Computed values

| Formula | Symmetry | System | expt. | Method | Result |
|---|---|---|---|---|---|
| hcp Ir | - | - | Ir (Fm-3m): volume = 14.15 Å³/atom (diffraction) | OFR2 | volume per atom 14.2 A^3/atom |
| Ca2Pt2Sn | Immm | - | - | AM05 | electronic DOS in a window of about ±0.2 eV centered on the Fermi energy 0.515 states/eV per atom |
| InAl₂P₂Sb | Cm | +1.2% uniaxial strain along [100] | - | r2SCAN | cell parameter a 13.76 Å; b lattice parameter 4.125 Å; lattice constant c 5.837 Å; ρ_calc 3.905 g/cm3; average nearest-neighbor distance ⟨d_NN⟩ 2.453 Å; shortest Sb nearest-neighbour distance 2.626 Å |
| intermetallic InYAl | P6₃/mmc | - | - | r2SCAN | electronic DOS in a window of about ±0.2 eV centered on the Fermi energy 0.386 states/eV per atom |
| NiCN2 | Cmcm | - | - | r²SCAN-L | maximum site-projected spin moment 1.306 Bohr magnetons |
| B1 PbTe | - | +2.4% uniaxial strain along [111] | unstrained PbTe (Fm-3m): volume = 33.73 Å³/atom (diffraction) | SevenNet-0 (machine-learned potential) | volume per atom 35.6 A^3/atom |
| Sr₂AgO₂Br | R3̄m | - | - | SG4 | ε_∞ (isotropic average) 3.929; static refractive index n(0) averaged over directions 1.982; birefringence Δn (n_e − n_o) -0.028 |
| Nb₂GaC MAX phase | - | +1.2% biaxial strain in the (11-20) plane | - | PBEsol | volume per atom 14.4 A^3/atom |